Simulation summary

Zr2CN (space group R3m)
functional: PBEsol
resistivity times mean free path, ρλ (in the basal plane): 16.54 10⁻¹⁶ Ω m²
resistivity times mean free path, ρλ (along c): 14.89 10⁻¹⁶ Ω m²

rock-salt TiN, -2% uniaxial strain along [111]
functional: r2SCAN
resistivity times mean free path, ρλ (in the basal plane): 6.086 10⁻¹⁶ Ω m²
resistivity times mean free path, ρλ (along c): 5.776 10⁻¹⁶ Ω m²
energy relative to the unstrained cell: 5.311 meV/atom
uniaxial stress, positive in tension: -9.113 GPa

B2 AlRu, +0.8% biaxial strain in the (001) plane
functional: optB88-vdW
resistivity times mean free path, ρλ (in the basal plane): 5.725 10⁻¹⁶ Ω m²
resistivity times mean free path, ρλ (along c): 5.476 10⁻¹⁶ Ω m²
mean in-plane stress, positive in tension: 2.453 GPa

CuAl (space group P6̄m2, #187)
functional: LDA
resistivity times mean free path, ρλ (in the basal plane): 12.54 10⁻¹⁶ Ω m²
resistivity times mean free path, ρλ (along c): 12.22 10⁻¹⁶ Ω m²

TaHf₂C₃ (space group P3̄m1, #164)
functional: PBEsol
resistivity times mean free path, ρλ (in the basal plane): 13.31 10⁻¹⁶ Ω m²
resistivity times mean free path, ρλ (along c): 13.27 10⁻¹⁶ Ω m²
Poisson's ratio (Hill average): 0.196
longitudinal speed of sound in a polycrystal: 6.467 km/s
transverse speed of sound in a polycrystal: 3.976 km/s
elastic Debye temperature: 574.6 K

hcp Lu, +2% uniaxial strain along [0001], other dimensions held
functional: r2SCAN
resistivity times mean free path, ρλ (in the basal plane): 16.08 10⁻¹⁶ Ω m²
resistivity times mean free path, ρλ (along c): 5.827 10⁻¹⁶ Ω m²
energy relative to the unstrained cell: 3.174 meV/atom
uniaxial stress, positive in tension: 1.719 GPa

TiCd (space group P4/nmm), +2% biaxial strain in the (001) plane
functional: PBEsol
resistivity times mean free path, ρλ (in the basal plane): 13.81 10⁻¹⁶ Ω m²
resistivity times mean free path, ρλ (along c): 16.07 10⁻¹⁶ Ω m²
mean in-plane stress, positive in tension: 2.599 GPa

MgB₂ (space group P6/mmm, #191), on the lattice of YB2
functional: PBEsol
resistivity times mean free path, ρλ (in the basal plane): 9.815 10⁻¹⁶ Ω m²
resistivity times mean free path, ρλ (along c): 12.90 10⁻¹⁶ Ω m²

α-MoB₂, at 16 GPa
functional: PBEsol
resistivity times mean free path, ρλ (in the basal plane): 5.364 10⁻¹⁶ Ω m²
resistivity times mean free path, ρλ (along c): 4.310 10⁻¹⁶ Ω m²

NiAs-type SnPt (space group P6₃/mmc, #194), -3.6% biaxial strain in the (0001) plane, other dimensions held
functional: PBEsol
resistivity times mean free path, ρλ (in the basal plane): 8.417 10⁻¹⁶ Ω m²
resistivity times mean free path, ρλ (along c): 15.18 10⁻¹⁶ Ω m²
energy relative to the unstrained cell: 59.06 meV/atom
mean in-plane stress, positive in tension: -14.41 GPa

tetragonal LaC₂, -1.2% biaxial strain in the (001) plane
functional: PBEsol
resistivity times mean free path, ρλ (in the basal plane): 13.56 10⁻¹⁶ Ω m²
resistivity times mean free path, ρλ (along c): 9.756 10⁻¹⁶ Ω m²
energy relative to the unstrained cell: 3.597 meV/atom
mean in-plane stress, positive in tension: -2.978 GPa

AlB2-type ZrB2 (space group P6/mmm)
functional: r2SCAN
resistivity times mean free path, ρλ (in the basal plane): 23.07 10⁻¹⁶ Ω m²
resistivity times mean free path, ρλ (along c): 25.41 10⁻¹⁶ Ω m²
Poisson's ratio (Hill average): 0.129
longitudinal speed of sound in a polycrystal: 9.623 km/s
transverse speed of sound in a polycrystal: 6.280 km/s
elastic Debye temperature: 942.5 K
observed: Poisson's ratio = 0.14 (298 K), Debye temperature = 910 K

TaGe₃ (space group I4/mmm, #139)
functional: PBEsol
resistivity times mean free path, ρλ (in the basal plane): 8.441 10⁻¹⁶ Ω m²
resistivity times mean free path, ρλ (along c): 5.831 10⁻¹⁶ Ω m²

B2 ZnY (space group Pm3̄m, #221), +1.5% uniaxial strain along [001]
functional: r2SCAN
resistivity times mean free path, ρλ (in the basal plane): 11.69 10⁻¹⁶ Ω m²
resistivity times mean free path, ρλ (along c): 11.50 10⁻¹⁶ Ω m²
energy relative to the unstrained cell: 0.916 meV/atom
uniaxial stress, positive in tension: 0.888 GPa

Y₂C (space group R3̄m, #166), -1.5% uniaxial strain along [0001]
functional: PBEsol
resistivity times mean free path, ρλ (in the basal plane): 14.25 10⁻¹⁶ Ω m²
resistivity times mean free path, ρλ (along c): 31.01 10⁻¹⁶ Ω m²
energy relative to the unstrained cell: 1.599 meV/atom
uniaxial stress, positive in tension: -1.529 GPa

WMoCV (space group P3m1, #156)
functional: r2SCAN
resistivity times mean free path, ρλ (in the basal plane): 6.456 10⁻¹⁶ Ω m²
resistivity times mean free path, ρλ (along c): 62.28 10⁻¹⁶ Ω m²

TaVC₂ (space group P6̄m2, #187)
functional: PBEsol
resistivity times mean free path, ρλ (in the basal plane): 11.00 10⁻¹⁶ Ω m²
resistivity times mean free path, ρλ (along c): 5.786 10⁻¹⁶ Ω m²

B2 RuSc, +0.5% biaxial strain in the (001) plane
functional: LDA
resistivity times mean free path, ρλ (in the basal plane): 6.232 10⁻¹⁶ Ω m²
resistivity times mean free path, ρλ (along c): 6.144 10⁻¹⁶ Ω m²
energy relative to the unstrained cell: 0.632 meV/atom
mean in-plane stress, positive in tension: 1.429 GPa

ReTa (space group P4/nmm, #129)
functional: PBEsol
resistivity times mean free path, ρλ (in the basal plane): 9.217 10⁻¹⁶ Ω m²
resistivity times mean free path, ρλ (along c): 13.55 10⁻¹⁶ Ω m²

rock-salt ScS (space group Fm-3m), +0.8% uniaxial strain along [001]
functional: PBEsol
resistivity times mean free path, ρλ (in the basal plane): 8.340 10⁻¹⁶ Ω m²
resistivity times mean free path, ρλ (along c): 8.478 10⁻¹⁶ Ω m²
energy relative to the unstrained cell: 0.822 meV/atom
uniaxial stress, positive in tension: 1.930 GPa

CsCl-type AlCo, +0.8% biaxial strain in the (001) plane
functional: PBE
resistivity times mean free path, ρλ (in the basal plane): 16.73 10⁻¹⁶ Ω m²
resistivity times mean free path, ρλ (along c): 18.75 10⁻¹⁶ Ω m²
energy relative to the unstrained cell: 1.401 meV/atom
mean in-plane stress, positive in tension: 2.408 GPa

ZrMoC2 (space group P-6m2)
functional: PBEsol
resistivity times mean free path, ρλ (in the basal plane): 37.31 10⁻¹⁶ Ω m²
resistivity times mean free path, ρλ (along c): 16.56 10⁻¹⁶ Ω m²

L12 Al₃Sc, +0.8% biaxial strain in the (111) plane
functional: PBEsol
resistivity times mean free path, ρλ (in the basal plane): 13.25 10⁻¹⁶ Ω m²
resistivity times mean free path, ρλ (along c): 13.20 10⁻¹⁶ Ω m²
energy relative to the unstrained cell: 1.349 meV/atom
mean in-plane stress, positive in tension: 1.604 GPa

MoTiN₂ (space group P6̄m2, #187)
functional: r2SCAN
resistivity times mean free path, ρλ (in the basal plane): 10.14 10⁻¹⁶ Ω m²
resistivity times mean free path, ρλ (along c): 14.62 10⁻¹⁶ Ω m²